Simulation summary

formula	space group	system	method	remark	result	lab value
Nb1 Pt3 S8	P-3m1	under biaxial strain of +2.4% in the (0001) plane	r2SCAN+D3(BJ)	-	lattice parameter a 3.591 Å; length of lattice vector c 20.66 Å; mass per unit volume 6.727 g cm⁻³; average nearest-neighbor distance ⟨dNN⟩ 2.426 Å; min. Pt–1NN distance 2.393 Å; largest Pt–ligand distance in the first coordination shell 2.398 Å	-
Al7 P1 Sb6	I-4m2	uniaxially strained by +1.5% along [100]	r2SCANh	-	calculated band gap 1.5 eV	-
As1 Se2	R-3m	-	HSE06+D3(BJ)	-	enthalpy of formation 0.0 eV/atom	-
Al2SeSCl2	Pm	-	G0W0+BSE	-	median photon energy hν for optical transitions 8.706 eV	-
CuRuFeAl	F-43m	-	PBEsol+DMFT	-	largest long-lived d-shell local moment in the paramagnetic state 2.099 μ_B; max. d-shell μ_inst 2.458 μ_B	-
Fe1 Mn1 Ni1 Pt1	Pmmm	1.5 GPa	PBEsol	-	density of states within about 0.4 eV of the Fermi energy 0.903 states/eV per atom; maximum spin magnetic moment on a single atom 2.989 μ_B	-
Ta6PdPt	Pm-3	-	BEEF-vdW	-	density of states within about 0.2 eV of the Fermi energy 1.077 states/eV per atom	-
Al1 Ni1 Rh1	P3m1	-	PET-OMat-S (machine-learned potential)	-	compression modulus 166 GPa	-
InGaAl3P5	R3m	+3.6% biaxial strain in the (0001) plane, other dimensions held	PBEsol	-	conduction-band effective mass 0.14 m_e	-
Ag2SiSSe2	Cmc21	-	HSE06	-	calculated band gap 1.8 eV	-
Ag1 C4 N3	Ima2	under biaxial strain of +0.8% in the (010) plane	LC-ωPBE	-	calculated band gap 10.0 eV	-
Al8 Fe4 Zr1	I4/mmm	5 GPa	WC	-	calculated band gap 0.0 eV	-
SrZnC2O6	R-3	-	r2SCAN+D3(BJ)-ATM	-	cell volume per atom 11 Å3/atom	-
FeNi6Sb	P4/mmm	-	LDA (VWN)	-	net magnetic moment μ 0.6 μ_B/atom	-
B2 Fe3 In2	Cmmm	ferromagnetic configuration	PBEsol	-	density of states within about 0.4 eV of the Fermi energy 0.754 states/eV per atom; spin polarization ratio near the Fermi energy -42.60 %; maximum spin magnetic moment on a single atom 2.183 μ_B	-
Pd4Cu3Sn2	C2/m	+2% biaxial strain in the (100) plane	PBEsol	-	density of states within about 0.2 eV of the Fermi energy 0.291 states/eV per atom; average of the two in-plane principal stresses (tension taken as positive) 4.574 GPa	-
Li2Lu2Pd2SnSi	R3m	-	HSE06	-	calculated band gap 0.6 eV	-
As1 Au2 P1 S8	P-4	-	MACE-MPA-0 (machine-learned potential)	-	cell volume per atom 23 Å3/atom	-
Co1 Ni2 Ta1	Amm2	-	PBEsol	-	density of states within about 0.2 eV of the Fermi energy 0.400 states/eV per atom	-
Ga8 Sr1 Y1	C2/m	-	r2SCAN	-	density of states within about 0.2 eV of the Fermi energy 0.267 states/eV per atom	-
Al4 Co3 Ni1	P4/mmm	-	PET-OMat-S (machine-learned potential)	-	cell volume per atom 12 Å3/atom	-
Mn6 Zn7	R-3m	-	HSE06	not the ground state	calculated band gap 0.0 eV	-
TiS	P-6m2	at 16 GPa	vdW-DF3-opt2	-	cell volume per atom 13 Å3/atom	TiS (R-3m) at ambient pressure: volume 14.86 Å³/atom (diffraction)
Ga8 Ru1 U2	P4/mmm	uniaxially strained by +0.8% along [001]	mBEEF	not the ground state; doubtful	maximum spin magnetic moment on a single atom 2.056 μ_B	-
As1 Fe3	P63/mmc	-	HSE06	-	frequency of the lowest Γ-point optical mode (negative values denote imaginary frequencies) 97.32 cm^-1	-
Hg2 Mg1 Te4 Zn1	Pmm2	-	PBEsol	-	compression modulus 42 GPa	-
Ag1 Cu3 In5	I-4m2	+1.5% [001]/[100] shear strain	PBEsol	-	density of states within about 0.2 eV of the Fermi energy 0.315 states/eV per atom; strain energy 0.371 meV atom⁻¹; τ 0.390 GPa	-
Bi1 Ca1 Cu1	P63mc	-	HSE06	doubtful	calculated minimum direct band gap 0.495 eV	-
Ba1 O2 Zn1	P4/nmm	-	r2SCAN0	-	calculated minimum direct band gap 5.232 eV	-
NaFeAlH6	P312	-0.75% biaxial strain in the (0001) plane	GLLB-SC	doubtful	hole eff. mass (directional harmonic avg.) 6.900 m_e	-
Bi1 P1 Ti2	P63/mmc	-	r2SCAN	-	enthalpy of formation -0.9 eV/atom	-
Cd1 Hg2 Te4 Zn1	I-4	(001) in-plane biaxial strain of +1.6%, no out-of-plane cell relaxation	CAM-B3LYP	-	calculated band gap 2.8 eV	-